Q: What does PET-OMat-S (machine-learned potential) give for PtZn3SiS2 (R-3m)?
A: The bulk modulus is 53 GPa.

Q: What does PET-OMat-S (machine-learned potential) give for antifluorite dipotassium monosulfide?
A: The bulk modulus is 20 GPa.

Q: What does PET-OMAD-S (machine-learned potential) give for Sn4C3Ge (P-4m2)?
A: The bulk modulus is 99 GPa.

In the lab, Au (Fm-3m) shows a bulk modulus of 167 GPa (fcc, ultrasonic).
Task: estimate the GGA-PBE result for Au (gold) (Fm-3m).
Answer: bulk modulus 141 GPa

Task: estimate the r2SCAN meta-GGA result for C3Si (P-4m2).
Answer: bulk modulus 288 GPa

Task: estimate the MACE-MPA-0 (machine-learned potential) result for ordered ZnGa0.25Al1.75 (R3m).
Answer: bulk modulus 60 GPa

Q: What does PET-OMAD-S (machine-learned potential) give for Na4MgAg (I422)?
A: The bulk modulus is 15 GPa.

Q: What does GGA-PBEsol give for GaAl3As3Sb (Pmm2)?
A: The bulk modulus is 66 GPa.

Q: What does DFT-LDA give for ordered Cd0.5Zn0.5Te (P3m1)?
A: The bulk modulus is 49 GPa.

Q: What does GGA-PBE give for GaAlSb2 (P-4m2)?
A: The bulk modulus is 47 GPa.

Task: estimate the SevenNet-l3i5 (machine-learned potential) result for RbLiTa2O6 (P4/mmm).
Answer: bulk modulus 191 GPa

Task: estimate the PET-OMat-S (machine-learned potential) result for ErReAg4 (F-43m).
Answer: bulk modulus 101 GPa

Task: estimate the GGA-PBEsol result for BiPS4 (bismuth tetrathiophosphate) (I-4).
Answer: bulk modulus 40 GPa

Q: What does PET-OMat-S (machine-learned potential) give for Mo3Ru5 (Pmm2)?
A: The bulk modulus is 266 GPa.

Task: estimate the SevenNet-0 (machine-learned potential) result for Rb2SrBaBr6 (P21/c).
Answer: bulk modulus 14 GPa

Task: estimate the SevenNet-0 (machine-learned potential) result for MoAlB3 (Cm).
Answer: bulk modulus 204 GPa

Q: What does MACE-MPA-0 (machine-learned potential) give for CsV2P2 (I4/mmm)?
A: The bulk modulus is 46 GPa.

Q: What does rigid-ion Morse (force field) give for Mn2ZrGeO6 (R3)?
A: The bulk modulus is 194 GPa.

Q: What does rVV10 give for PbMgSeTe (R3m)?
A: The bulk modulus is 34 GPa.

In the lab, Sn (β, I41/amd) shows a bulk modulus of 58 GPa.
Q: What does GGA-PBEsol give for Sn (P63/mmc)?
A: The bulk modulus is 42 GPa.

Task: estimate the SevenNet-l3i5 (machine-learned potential) result for Zn2WGeO6 (R3).
Answer: bulk modulus 96 GPa

Task: estimate the PET-MAD-S 1.6+D3(BJ) (machine-learned potential) result for CuBiPCl (P3m1).
Answer: bulk modulus 34 GPa

Q: What does revPBE+D3(BJ) give for ZnSiN2 (zinc silicon nitride) (P3m1)?
A: The bulk modulus is 179 GPa.

Task: estimate the MACE-MPA-0 (machine-learned potential) result for YSc2Al2N5 (R3m).
Answer: bulk modulus 198 GPa